Computed values

crystal & symmetry & system & observed & functional & remark & result \\
\hline
MgRh3B & C2 & Zn substituting for Mg, 1 in 6 & - & HSE & - & substitution energy 0.63 eV \\
tetragonal Ca₂Pt₄AuSn₃ & No. 115 & neutral Ca(Sn) (5-fold site), pure-element reservoirs, 30-atom supercell & - & MS-B86bl & doubtful: it includes the strain energy of another functional's geometry & formation energy 1.04 eV \\
tetragonal Cs₂TiClBr₅(100) & No. 107 & film 14.9 angstroms in thickness & - & r²SCAN & - & electron affinity 4.87 eV \\
tetragonal Li₂CuSn₂(001) & No. 141 & film 9.6 angstroms in thickness & - & r2SCAN+SOC & - & work function 3.86 eV \\
monoclinic CrTe₂I & No. 12 & neutral I(Te) (next to 1 Cr and 2 Te), 24-atom supercell & - & r2SCAN+rVV10 & doubtful: the moment doesn't fit the electron count, so bands are partly filled on this k-mesh & net spin moment of the cell 16.21 μB; largest spin moment on one atom 3.322 μB \\
In3Ga2As3Sb2 & Imm2 & (100) surface, 8.6 Å film & - & PET-MAD-S 1.6 (machine-learned potential) & - & surface energy 0.49 J/m² \\
LaYCu2O4 & P-3m1 & (11-20) surface, 3.7 Å film & - & r²SCAN & - & ionization potential 4.47 eV \\
HfTi₂Te₆ & - & Bi(Ti) in a sheet, 1 out of 8 & - & GGA-PBEsol & doubtful: it includes the strain energy of another functional's geometry & substitution energy 2.09 eV \\
orthorhombic CaLaNiCu & No. 38 & - & - & GGA-PBEsol & - & lowest optical phonon at the zone centre (negative if imaginary) 86.37 cm⁻¹ \\
BeCd3Te4 & I-42m & - & - & HSEsol & - & calculated smallest direct gap 1.879 eV \\
rhombohedral SnGe₃Te₄ & No. 160 & Tl(Sn), 1 out of 4 & - & r²SCAN & - & calculated gap between filled and empty levels 0.000 eV \\
monoclinic Sr₄NiPd₃Se₈ & No. 12 & - & - & SevenNet-0 (machine-learned potential) & - & formation energy -1.14 eV per atom \\
Ga2V2O7 & C2/m & (110) surface, 14.6 Å film & - & HISS & doubtful: the cells may be in different spin or electronic states, so their differences needn't come from the stated change & electron affinity 4.69 eV \\
Co3Zn & P4/mmm & (110) surface, 7.1 Å film & - & r²SCAN & - & mean distance to the nearest neighbour 2.446 Å; distance between the film's outermost nuclei 5.750 Å; shortest distance between two atoms 2.383 Å \\
B2PSb & R3m & (11-20) surface, 6.9 Å film & - & LAK & doubtful: it includes the strain energy of another functional's geometry & surface energy 1.04 J/m² \\
HfSn₂Se₆ & - & 2D form & - & GAM & - & ionization potential 6.12 eV \\
tetragonal Au₂Ag & No. 141 & neutral Auᵢ, Au-rich limit, 24-atom supercell & - & HSE & doubtful: it includes the strain energy of another functional's geometry & formation energy 4.35 eV \\
trigonal Ag₅Al(101̄0) & No. 164 & film 10.0 angstroms in thickness & - & r²SCAN & - & density of states within about 0.2 eV of the Fermi level 0.278 states/eV per atom \\
monoclinic Zn₂ZrF₈ & No. 12 & - & - & r²SCAN & - & volume 12.7 Å³ per atom \\
tetragonal CaRhN & No. 131 & neutral v(N), 24-atom supercell & - & r²SCAN & - & density of states within about 0.4 eV of the Fermi level 0.603 states/eV per atom \\
tetragonal Nb₄N₃ & - & Ag(Nb) (5-fold site), 1 out of 20 & - & r²SCAN & - & lattice constant a 4.414 Å; lattice constant c 8.607 Å; mean distance from the doped site to its 5 nearest neighbours 2.471 Å; change in volume per atom 0.748 % \\
orthorhombic Rb₂TiSb₂ & No. 72 & - & - & r²SCAN & - & hole mass (harmonic mean over directions) 0.354 m_e \\
Ba5Ta4O15 & P-3m1 & - & a = 5.789, c = 11.82 Å (298 K, diffraction) & r²SCAN & - & lattice constant a 5.805 Å; lattice constant c 11.85 Å; density 7.922 g/cm³; mean distance to the nearest neighbour 2.099 Å; mean distance from Ta to its 3 nearest neighbours 1.903 Å \\
rhombohedral CaTaN₂(101̄0) & No. 166 & film 5.4 angstroms in thickness & - & TASK & - & work function 3.33 eV \\